Sc2Ni7 in P63/mmc was studied in r2SCAN meta-GGA, where its magnetization equals 0.18 T and its spin polarization at EF equals -40 %. Within r2SCAN+rVV10, rhombohedral Ce3Na4PaTe8 in R-3m is found to have a magnetization of 0.11 T and a spin polarization at EF of 99 %. Within r2SCAN meta-GGA, tetragonal Pt4Ru in I4/m is found to have a magnetization of 0.11 T and a spin polarization at EF of 23 %. Within r2SCAN+rVV10, UTeBr3 in P2/c is found to have a magnetization of 0.13 T. tetragonal Cu5FeGa2 in P4/mmm was studied in r2SCAN meta-GGA, where its magnetization equals 0.31 T and its spin polarization at EF equals -22 %. cubic Fe4MnO8Zn in F-43m was studied in r2SCAN+U, where its magnetization equals 1.14 T. Experimentally, Mn0.5Zn0.5Fe2O4 (alloy, Fd-3m) has a saturation magnetisation of 0.25 T (ceramic). Within r2SCAN meta-GGA, tetragonal GaHf4Pt in P4/mcc is found to have a magnetization of 0.023 T and a spin polarization at EF of 1 %. monoclinic Cr3P4Rh in Pm was studied in r2SCAN meta-GGA, where its magnetization equals 0.32 T and its spin polarization at EF equals 58 %. Within r2SCAN+U, monoclinic CuLa2O6Pt in P2_1/c is found to have a magnetization of 0.092 T. V6FeGa in Pm-3 was studied in r2SCAN meta-GGA, where its magnetization equals 0.077 T and its spin polarization at EF equals -3 %. triclinic Cr2F12Rb in P1 was studied in r2SCAN+U+rVV10, where its magnetization equals 0.058 T and its spin polarization at EF equals 100 %. trigonal Fe8IrNb3 in P3m1 was studied in r2SCAN meta-GGA, where its magnetization equals 1.33 T and its spin polarization at EF equals 7 %. Within r2SCAN meta-GGA, monoclinic AmMoN3 in C2/c is found to have a magnetization of 0.92 T and a spin polarization at EF of 100 %. triclinic C8H20Cl2CoN4O4 in P-1 was studied in r2SCAN+rVV10, where its magnetization equals 0.094 T. orthorhombic CdCsTe3U in Cmcm was studied in r2SCAN+rVV10, where its magnetization equals 0.15 T. Within r2SCAN+U, triclinic MgMn5O24P6Ti in P1 is found to have a magnetization of 0.075 T. Within r2SCAN+U, triclinic F6Mn3O in P1 is found to have a magnetization of 1.24 T. Within r2SCAN meta-GGA, orthorhombic MnPtSi in Pnma is found to have a magnetization of 0.94 T and a spin polarization at EF of 0.0 %. Experimentally, it has a saturation moment per atom of 0.9667 μB (powder, in a saturating field, 1.8 K, SQUID magnetometry). Within r2SCAN meta-GGA, monoclinic Pd2Pt6Rh in C2/m is found to have a magnetization of 0.38 T and a spin polarization at EF of -25 %. Ni5Pt3 in P4/mmm was studied in r2SCAN meta-GGA, where its magnetization equals 0.58 T and its spin polarization at EF equals -66 %. Within r2SCAN meta-GGA, monoclinic Ni2Rh6V in C2/m is found to have a magnetization of 0.20 T and a spin polarization at EF of -11 %. Within r2SCAN meta-GGA, cubic EuInPt4 in F-43m is found to have a magnetization of 0.70 T and a spin polarization at EF of 52 %. Within r2SCAN meta-GGA, K2Cu3ZnF12 in R-3m is found to have a magnetization of 0.069 T and a spin polarization at EF of 50 %. triclinic C2H14CuF8N2O4V2 in P-1 was studied in r2SCAN+U+rVV10, where its magnetization equals 0.040 T.